Simulation summary

HSE06 fit to orders, Monte Carlo run on TcTiO4 (I4_1md, tetragonal), transition: Néel finished: antiferromagnetic ordering temperature T_N by HSE06 total-energy mapping = 101 K
HSE06 fit to orders, Monte Carlo run on Os2BaO6 (P-31m, trigonal) (remark: classical, and 647 K with the quantum factor) finished: antiferromagnetic ordering temperature T_N by HSE06 total-energy mapping = 387 K
HSE06 fit to orders, Monte Carlo run on FeAgRbF6 (Imma, orthorhombic), couplings: orders-hse06, transition: Néel, kelvin: 300 (remark: classical, and 901 K with the quantum factor) finished: antiferromagnetic ordering temperature T_N by HSE06 total-energy mapping = 350 K
HSE06 fit to orders, Monte Carlo run on VThO3 (Pnma, orthorhombic), transition: Néel finished: antiferromagnetic ordering temperature T_N by HSE06 total-energy mapping = 121 K
HSE06 fit to orders, Monte Carlo run on WNbO4 (P2/c, monoclinic), transition: Néel finished: antiferromagnetic ordering temperature T_N by HSE06 total-energy mapping = 279 K
HSE06 fit to orders, Monte Carlo run on Ni2CuO3 (C2/m, monoclinic) (remark: classical, and 571 K with the quantum factor) finished: antiferromagnetic ordering temperature T_N by HSE06 total-energy mapping = 253 K
HSE06 fit to orders, Monte Carlo run on MnNaAs (P4/nmm, tetragonal), couplings: orders-hse06, transition: Néel, kelvin: 300 (remark: classical, and 498 K with the quantum factor) finished: antiferromagnetic ordering temperature T_N by HSE06 total-energy mapping = 351 K
HSE06 fit to orders, Monte Carlo run on Re2CuLaO6 (R32, rhombohedral), transition: Néel finished: antiferromagnetic ordering temperature T_N by HSE06 total-energy mapping = 952 K
HSE06 fit to orders, Monte Carlo run on low-temperature orthorhombic lanthanum cuprate, transition: Néel finished: antiferromagnetic ordering temperature T_N by HSE06 total-energy mapping = 210 K; vs experimental value: Néel temperature = 320 K (approximate)
HSE06 fit to orders, Monte Carlo run on cuprous ferrite (P4_12_12, tetragonal), transition: Néel finished: antiferromagnetic ordering temperature T_N by HSE06 total-energy mapping = 551 K; vs experimental value: CuFeO2 (delafossite, R-3m): Néel temperature = 16 K (polycrystal, upper of two transitions, second at 11 K, SQUID magnetic susceptibility)
HSE06 fit to orders, Monte Carlo run on MnHgS2 (Pna2_1, orthorhombic), transition: Néel finished: antiferromagnetic ordering temperature T_N by HSE06 total-energy mapping = 193 K
HSE06 fit to orders, Monte Carlo run on IrGa2O6 (P321, trigonal), transition: Néel finished: antiferromagnetic ordering temperature T_N by HSE06 total-energy mapping = 95 K
HSE06 fit to orders, Monte Carlo run on vanadium monoxide (Pbcm, orthorhombic), transition: Néel (remark: from a model that lacks a coupling along its rows) finished: antiferromagnetic ordering temperature T_N by HSE06 total-energy mapping = 947 K
HSE06 fit to orders, Monte Carlo run on copper metasilicate (Pnma, orthorhombic), transition: Néel finished: antiferromagnetic ordering temperature T_N by HSE06 total-energy mapping = 24 K; vs experimental value: CuSiO3 (Pmma): Néel temperature = 7.9 K (by specific heat and susceptibility, on a powder)
HSE06 fit to orders, Monte Carlo run on Fe3NiO5F (P2_1, monoclinic), transition: Néel finished: antiferromagnetic ordering temperature T_N by HSE06 total-energy mapping = 646 K
HSE06 fit to orders, Monte Carlo run on calcite-type ferric borate (R-3c, rhombohedral), transition: Néel finished: antiferromagnetic ordering temperature T_N by HSE06 total-energy mapping = 269 K; vs experimental value: Néel temperature = 348 K (weak ferromagnet)
HSE06 fit to orders, Monte Carlo run on copper(II) sulfate (C2/c, monoclinic), transition: Néel finished: antiferromagnetic ordering temperature T_N by HSE06 total-energy mapping = 19 K; vs experimental value: CuSO4 (CuSO4 type, Pnma): Néel temperature = 35 K
HSE06 fit to orders, Monte Carlo run on Tc3Sr2BaO9 (I4/mmm, tetragonal), transition: Néel finished: antiferromagnetic ordering temperature T_N by HSE06 total-energy mapping = 866 K
HSE06 fit to orders, Monte Carlo run on IrAlCaNaO6 (P4/n, tetragonal), transition: Néel finished: antiferromagnetic ordering temperature T_N by HSE06 total-energy mapping = 145 K
HSE06 fit to orders, Monte Carlo run on Li5BeMn2N3S (Pc), transition: Néel finished: antiferromagnetic ordering temperature T_N by HSE06 total-energy mapping = 1040 K
HSE06 fit to orders, Monte Carlo run on FeLaCaO4 (P4/nmm, tetragonal) (remark: classical, and 476 K with the quantum factor) finished: antiferromagnetic ordering temperature T_N by HSE06 total-energy mapping = 340 K; vs experimental value: FeLaCaO4 (K2NiF4 type): Néel temperature = 370 K
HSE06 fit to orders, Monte Carlo run on Cu2O(SO4) (C2/c), transition: Néel finished: antiferromagnetic ordering temperature T_N by HSE06 total-energy mapping = 38 K
HSE06 fit to orders, Monte Carlo run on CrSi2O5 (C2/m, monoclinic), transition: Néel finished: antiferromagnetic ordering temperature T_N by HSE06 total-energy mapping = 121 K
HSE06 fit to orders, Monte Carlo run on NiPr2O4 (P4_2/ncm, tetragonal) (remark: classical, and 356 K with the quantum factor) finished: antiferromagnetic ordering temperature T_N by HSE06 total-energy mapping = 178 K; vs experimental value: NiPr2O4 (Cmce): Néel temperature = 325 K (for Ni, roughly, of the Ni moments, by neutron diffraction and magnetisation, on a powder)
HSE06 fit to orders, Monte Carlo run on V2SrO5 (C2/c, monoclinic), transition: Néel finished: antiferromagnetic ordering temperature T_N by HSE06 total-energy mapping = 34 K
HSE06 fit to orders, Monte Carlo run on grattarolaite (Fe3O3(PO4)) (R3m), transition: Néel finished: antiferromagnetic ordering temperature T_N by HSE06 total-energy mapping = 204 K; vs experimental value: Néel temperature = 163 K (by heat capacity and magnetisation, on a polycrystal)
HSE06 fit to orders, Monte Carlo run on Li15Mn4O13P7 (P-42m, tetragonal), transition: Néel finished: antiferromagnetic ordering temperature T_N by HSE06 total-energy mapping = 380 K
HSE06 fit to orders, Monte Carlo run on Mo4Cr2O9 (P-3c1, trigonal), transition: Néel finished: antiferromagnetic ordering temperature T_N by HSE06 total-energy mapping = 1038 K
HSE06 fit to orders, Monte Carlo run on Mn2Ba3As2Te2 (I4/mmm, tetragonal), transition: Néel finished: antiferromagnetic ordering temperature T_N by HSE06 total-energy mapping = 317 K
HSE06 fit to orders, Monte Carlo run on nickel pyrovanadate (C2/c, monoclinic), transition: Néel finished: antiferromagnetic ordering temperature T_N by HSE06 total-energy mapping = 18 K
HSE06 fit to orders, Monte Carlo run on R-phase BFO, transition: Néel finished: antiferromagnetic ordering temperature T_N by HSE06 total-energy mapping = 499 K; vs experimental value: Néel temperature = 367 °C (rhombohedral perovskite, approximate)
HSE06 fit to orders, Monte Carlo run on MgV4O5 (I4/m), transition: Néel finished: antiferromagnetic ordering temperature T_N by HSE06 total-energy mapping = 260 K